Simulation summary

| formula | space group | case | expt. | theory | mean atomic volume [Å³ per atom] |
|---|---|---|---|---|---|
| Y2MnRu3Si4 | C222, orthorhombic | - | - | MACE-MPA-0 (machine-learned potential) | 17 |
| AgCu2PS4 | Pmn2_1, orthorhombic | +1.6% strain applied along the [010] axis | - | BEEF-vdW | 20 |
| wurtzite BAs | P63mc | - | BAs (F-43m): volume 13.63 Å³/atom (diffraction) | BEEF-vdW | 14 |
| Ga2AlN2P | Imm2 | +1% biaxial strain in the (100) plane | - | WC | 14 |